Calculated properties

Formula, Space group, Case, Functional, Remark, E_vac − E_CBM [eV], measured
tetragonal sodium tetrathiostannate, P-421c, "(001)-oriented surface, film 3.5 angstroms in thickness", DFT (PBE), -, 3.49, -
MgZnO2, R-3m, "(11-20) surface, 4.5 Å film", DFT (PBEsol), -, 4.03, -
In2PAs, P3m1, "(11-20) surface, 8.4 Å film", DFT (PBE), -, 3.91, -
Ba2TiO4, I4/mmm, "(001) surface, 20.2 Å film", DFT (PBE), -, 1.39, -
rhombohedral PbSb2Te4, R-3m, "2D form, 1-layer slab", DFT-LDA, -, 4.61, -
InGaN2, I-42d, "(110) surface, 3.4 Å film", HSE06@PBE, -, 4.00, -
GaBP2, R3m, "(11-20) surface, 3.5 Å film", DFT-LDA, -, 4.37, -
orthorhombic WMoSSe3, Pmn21, "2D form, 1-layer slab", PBE+D3(BJ), doubtful, 3.61, -
monoclinic silica, Cc, "(010)-oriented surface, film 4.4 angstroms in thickness", DFT (PBEsol), -, 2.87, "SiO2 (amorphous): electron affinity 0.9 eV (300 K, approximate)"
monoclinic yttrium chloride, C2/m, "2D form, 1-layer slab", PBE+D3(BJ), -, 3.34, -
tetragonal sodium lanthanum oxide, I41/amd, "(110)-oriented surface, film 6.8 angstroms in thickness", PBE+D3, -, 1.70, -
rhombohedral RbScO2, R-3m, "(11-20)-oriented surface, film 6.4 angstroms in thickness", DFT (PBE), -, 1.05, -
polar orthorhombic zirconia, -, "(100)-oriented surface, film 8.0 angstroms in thickness", DFT (PBE), -, 3.40, ZrO2 (phase not stated): electron affinity 2.5 eV
Ga2TeSe, P-3m1, "sheet, 4 layers", HSE06@PBE, -, 3.76, -
cubic cadmium sulfide, F-43m, "(110)-oriented surface, film 8.3 angstroms in thickness", DFT-LDA, -, 4.66, "CdS (P63mc): electron affinity 4.8 eV (single crystal, photoemission)"
cubic cadmium telluride, F-43m, "(110)-oriented surface, film 7.0 angstroms in thickness", HSE06 hybrid DFT, -, 3.38, "CdTe (cubic, F-43m): electron affinity 4.28 eV"
α-ScHO2, Pnma, "(010) surface, 8.1 Å film", DFT-LDA, -, 2.12, -
trigonal PbAs2O6, P-31m, "(11-20)-oriented surface, film 10.0 angstroms in thickness", RPBE, -, 4.31, -
rhombohedral Ge5SSe2Te2, R3m, "(11-20)-oriented surface, film 4.0 angstroms in thickness", WC, -, 4.08, -
rhombohedral MgScGaO4, R3m, "(11-20)-oriented surface, film 4.9 angstroms in thickness", DFT (PBEsol), -, 2.56, -
monoclinic Ca4CTeI2, C2/m, "(010)-oriented surface, film 6.2 angstroms in thickness", DFT (PBE), -, 2.94, -
CdZnSe2, R3m, "(11-20) surface, 12.6 Å film", DFT-LDA, -, 4.61, -
cubic iridium monosilicide, P213, "(001)-oriented surface, film 4.7 angstroms in thickness", HSE06 hybrid DFT, "doubtful: the step to a band edge, which was taken from another method's bands, may not hold here", 4.68, -
Mg4IBr7, -, 2D form, HSE06@PBE, -, 1.86, -